DFT results

Calculations on boron nitride in Fmm2 ((010)-plane biaxial strain: -1.5%) with rev-vdW-DF2 yield an E$_{strained}$ − E$_{unstrained}$ of 14.34 meV atom⁻¹ and a mean in-plane stress (negative in compression) of -17.42 GPa.
With r2SCAN meta-GGA, we obtain for CsLiS in P6$_{3}$/mmc a computed direct band gap of 2.748 eV.
In the lab, Si0.5Ge0.5 (alloy, amorphous) shows an optical gap of 1.43 eV (film, hydrogenated a-Si,Ge:H, about 50 at.% Ge, magnetron sputtered, Tauc plot). Calculations on SiGe in Pmma with GW (G₀W₀@PBE) yield a computed bandgap of 0.82 eV.
Calculations on Ni$_{4}$Si$_{3}$Ge in Pm ((010)-plane biaxial strain: -1.2%) with GGA-PBEsol yield an a of 5.118 Å, a unit-cell parameter b of 3.414 Å, a unit-cell parameter c of 5.518 Å, a mass density of 6.746 g/cc, an average distance from each atom to its closest neighbor of 2.274 Å and a distance from germanium to the closest atom in its first coordination shell of 2.318 Å.
Experiment gives SnPbO3 (Fd-3m) a volume of 15.39 Å³/atom (diffraction). With CHGNet 0.3.0 (machine-learned potential), we obtain for SnPbO$_{3}$ in Amm2 a volume of 14.3 A^3/atom.
Calculations on AlB5N6 in R3 (at 6 GPa) with GFN1-xTB (tight binding) (remark: doubtful) yield an electron effective mass of 2.27 m_e.
With GGA-PBE, we obtain for CoZnO$_{2}$ in P3m1 ((0001)-plane biaxial strain: +1.5%) (remark: not the ground state) an ε$_{zz}$ (z normal to the (0001) plane) of -1.347 %.
Measurements on TaC (Fm-3m) find a formation enthalpy of -144.1 kJ/mol (298 K). Calculations on rock-salt TaC in Fm-3m with GGA-PBE yield a formation energy per atom of -0.64 eV per atom.